Within DFT-r2SCAN, Co$_{11}$Ru in Pmm2, #25 ((001)-plane biaxial strain: -3%) is found to have a magnetic moment of 1.63 μB per atom.
NbAlMn$_{2}$S$_{6}$ in R3, #146 was studied in revPBE, where its magnetic moment equals 0.60 μB per atom.
In experiments on unstrained FeSi (phase not stated), the saturation moment per atom is 0.1 μB (5 K, disordered alloy, per Fe atom, magnetisation measurements). iron monosilicide (FeSi) in P2$_{1}$3, #198 (with the lattice vectors of RuSi) was studied in DFT-PBE, where its magnetic moment equals 0.53 μB per atom.
Within DFT-PBE, FeHI in P6$_{3}$/mmc, #194 (remark: not the ground state; doubtful) is found to have a magnetic moment of 1.02 μB per atom.
Within DFT (LDA), MgCoGeO4 in Imma (+1% biaxial strain in the (010) plane, other dimensions held) is found to have a magnetic moment of 0.00 μB per atom.
MnCuO$_{2}$ in P$\bar{1}$, #2 was studied in DFT-HSE06, where its magnetic moment equals 0.00 μB per atom.
A 2D slab of nickel(II) chloride (NiCl$_{2}$) (biaxially strained in plane by +2.4%) was studied in DFT-HSE06, where its magnetic moment equals 0.67 μB per atom.
Within PW91, PtCoFe$_{6}$ in Amm2, #38 is found to have a magnetic moment of 2.26 μB per atom.
Within DFT-HSE06, a sheet of NiO (+1% biaxial strain in its plane) (remark: doubtful: the run may have ended in a false, metastable or unconverged electronic or spin state) is found to have a magnetic moment of 0.72 μB per atom.
InNi$_{2}$ in P6$_{3}$/mmc, #194 (with the lattice vectors of Cu$_{2}$In) was studied in DFT-r2SCAN, where its magnetic moment equals 0.00 μB per atom.
cubic perovskite rubidium manganese trifluoride ((001)-plane biaxial strain: +2%) was studied in r2SCAN0, where its magnetic moment equals 0.00 μB per atom.
CsMnVF6 in Imma was studied in PBE+U, where its magnetic moment equals 0.00 μB per atom.
In the lab, unstrained Fe0.333Co0.333Ni0.333 (alloy, Fm-3m) shows a saturation moment per atom of 1.702 μB (5 K, SQUID magnetometry). NiCoFe in I4mm, #107 ((100)-plane biaxial strain: +2%) was studied in DFT-PBE, where its magnetic moment equals 1.67 μB per atom.
HfV2O6 in C222 (spins ferromagnetic) was studied in DFT-PBE, where its magnetic moment equals 0.22 μB per atom.
Within DFT-r2SCAN, Cr$_{2}$Co$_{2}$O$_{7}$ in Fdd2, #43 is found to have a magnetic moment of 0.00 μB per atom.
Within DFT (LDA), Mn$_{3}$Ca$_{2}$Ba$_{2}$HgO$_{8}$ in P4/mmm, #123 is found to have a magnetic moment of 0.60 μB per atom.
Gd$_{2}$Mg$_{2}$Sr$_{9}$Si$_{10}$ in C2/m, #12 was studied in PBE+U, where its magnetic moment equals 0.70 μB per atom.
Within PW91, VTiHf$_{2}$O$_{8}$ in Cm, #8 is found to have a magnetic moment of 0.08 μB per atom.
Within DFT (LDA), Ni$_{2}$Pt$_{2}$Pd in Imm2, #44 is found to have a magnetic moment of 0.38 μB per atom.
Within DFT-PBE, TaTiPb$_{2}$O$_{6}$ in P4/mmm, #123 (+1.6% uniaxial deformation along [110]) (remark: doubtful) is found to have a magnetic moment of 0.05 μB per atom.
As measured, unstrained NiPtCoFe (alloy, Fm-3m) has a saturation moment per atom of 1.452 μB (50 K, isothermal magnetization). NiPtCoFe in Pmmm, #47 ((001)-plane biaxial strain: +1.5%) was studied in WC, where its magnetic moment equals 1.42 μB per atom.
WVS4 in P-6m2 was studied in DFT-r2SCAN, where its magnetic moment equals 0.16 μB per atom.
In the lab, unstrained LiNi0.5Mn1.5O4 (alloy, spinel) shows a saturation moment per atom of 0.469 μB (4.2 K). Mn$_{3}$NiLi$_{2}$O$_{8}$ in R$\bar{3}$m, #166 ((0001)-plane biaxial strain: +0.5%) was studied in DFT-r2SCAN (remark: not the ground state), where its magnetic moment equals 0.79 μB per atom.
Experimentally, FeB (Pnma) has a saturation moment per atom of 0.549 μB (powder, magnetometry). iron monoboride (FeB) in Pnma, #62 was studied in LAK, where its magnetic moment equals 1.06 μB per atom.